| Crystal | Symmetry | Case | expt. | Functional | Remark | Result |
|---|---|---|---|---|---|---|
| PbCd24Be7O32 | Cm | - | - | HSE06 hybrid DFT | - | magnetic moment 0.00 μB/atom |
| Bi₁₀Mo₃O₂₄ | C2, monoclinic | - | - | r2SCAN meta-GGA | - | calculated electronic band gap 3.04 eV |
| Ra₂SrOsO₆ | Fm3̄m, cubic | - | - | r2SCAN meta-GGA | - | calculated electronic band gap 0.00 eV |
| AuIn8As7S32 | P1 | - | - | r²SCAN+rVV10 | - | modulus of rigidity (G) 11 GPa; elastic modulus (E) 29 GPa |
| (110) B20 cobalt monosilicide surface | - | spin polarisation off | - | r2SCAN meta-GGA | - | surface energy 2.17 J m⁻² |
| ScHf₅N₄ | C2/m, monoclinic | - | - | r²SCAN+rVV10 | - | modulus of rigidity (G) 121 GPa; elastic modulus (E) 303 GPa |
| (101) stannic selenide surface | I4̄2d, tetragonal | - | SnSe2 (P-3m1): electron affinity 5.18 eV (n-type) | r²SCAN+rVV10 | about 0.6 eV more on a face of like energy | CBM depth below vacuum (semi-local functional) 4.11 eV; ionization energy (IE) calculated with a semilocal XC functional 5.61 eV |
| rock-salt YBi | Fm-3m | - | - | r²SCAN+rVV10 | - | mass density 7.93 g/cm3; signed distance to the hull of all other phases (positive above) -269 meV/atom; cohesive energy of the solid 4.58 eV per atom; density of states at the Fermi energy 0.11 per eV per atom |
| (110) Ag₂MgGeTe₄ surface | I4̄, tetragonal | - | - | r²SCAN+rVV10 | - | surface energy 0.51 J m⁻² |
| Na₄P₂Se₆ | Cmce, orthorhombic | - | - | HSE06 hybrid DFT | - | calculated electronic band gap 2.92 eV |
| Y4GaSe3 | R-3m | no spin | - | r2SCAN meta-GGA | - | mass density 5.63 g/cm3; density of states at the Fermi energy 0.406 per eV per atom |
| ordered Cs₀.₅Na₂.₅As | P3m1, trigonal | - | - | r²SCAN+rVV10 | - | magnetic moment 0.00 μB/atom |
| CaThMn₄Ge₄ | Cmmm, orthorhombic | - | - | r2SCAN meta-GGA | - | V/N 18.9 A^3/atom |
| YMg₃₂Rh₃₁Si₃₂ | Cm, monoclinic | - | - | r2SCAN meta-GGA | - | mass density 5.52 g/cm3; signed distance to the hull of all other phases (positive above) 32 meV/atom; cohesive energy of the solid 4.64 eV per atom; density of states at the Fermi energy 0.36 per eV per atom |
| (110) Pd₂B surface | Pnnm, orthorhombic | - | - | r2SCAN meta-GGA | - | work function 4.34 eV |
| (010) Mg₈InSb₇F₄₀ surface | P1, triclinic | - | - | r2SCAN meta-GGA | - | surface energy 0.31 J m⁻² |
| Mg₆GaSn₂ | P6̄2m, hexagonal | - | - | OFR2 | - | E_f -0.17 eV per atom |
| Zn2TeO5 | C2/c | - | - | HSE06+D3 | - | V/N 10.9 A^3/atom |
| (101̄2) ScVB₄ surface | P6/mmm, hexagonal | slab: large | - | BEEF-vdW, on RPBE's structures | - | O adsorption energy (BEEF-vdW) -2.52 eV |
| ordered In₀.₈₇₅Ga₀.₁₂₅P | F4̄3m, cubic | - | - | r²SCAN+rVV10 | - | bulk modulus B_0 72 GPa |
| Sr-åkermanite (Sr2MgSi2O7) | P-421m | - | - | r2SCAN meta-GGA | - | mean linear thermal expansion coefficient at 300 K within the full quasi-harmonic approximation (r2SCAN) 9.4 ppm/K; degree of cancellation of the positive thermal expansivity contribution by negative-γ phonon modes at T = 300 K (r2SCAN meta-GGA) 0.00 % |
| (010) Li₂GeTe₃ surface | Cmc2₁, orthorhombic | - | - | r²SCAN+rVV10 | - | surface energy 0.31 J m⁻² |
| spinel MgRh₂O₄ | - | - | - | HSE06 hybrid DFT | - | calculated electronic band gap 3.14 eV |
| CdGaSbTe | R3m | - | - | r²SCAN+rVV10 | - | mass density 5.71 g/cm3; signed distance to the hull of all other phases (positive above) 42 meV/atom; cohesive energy of the solid 2.72 eV per atom |
| Y₂ScN₃ | P3̄m1, trigonal | - | - | DD-r²SCANH with spin-orbit coupling | - | DD-r²SCANH direct–fundamental gap difference E_g,dir − E_g 0.59 eV |
| LiBa₂Sr | P4mm, tetragonal | - | - | r2SCAN meta-GGA | - | E_f 0.00 eV per atom |
| Y₁₂MgCo₅ | Immm, orthorhombic | - | - | r2SCAN meta-GGA | - | elongation of the Wulff shape 1.01; Wulff shape flatness 1.1; fractional area of the dominant set of symmetry-equivalent faces on the Wulff polyhedron 18 %; weighted surface energy of the Wulff shape 1.11 J m⁻²; formation energy of a 5 nm nanoparticle 0.145 eV per atom; Wulff shape sphericity Ψ 0.97 |
| (11̄1) Pb₅Hf₅O₁₄ surface | P1, triclinic | - | - | r²SCAN+U+rVV10 | - | surface energy 1.05 J m⁻² |
| Fe₂CoAl₄ | I4/mmm, tetragonal | - | - | r2SCAN meta-GGA | - | E_f -0.21 eV per atom |
| Sm₄CoAl | F4̄3m, cubic | - | - | r2SCAN meta-GGA | 4f levels left out | calculated electronic band gap 0.00 eV |
| AcMg₃Zn₂ | P6/mmm, hexagonal | - | - | r2SCAN meta-GGA | - | modulus of rigidity (G) 23 GPa; elastic modulus (E) 60 GPa |
| orthorhombic-I HfO2 | Pbca | - | volume 11.04 Å³/atom (diffraction) | r2SCAN meta-GGA | - | V/N 11.1 A^3/atom |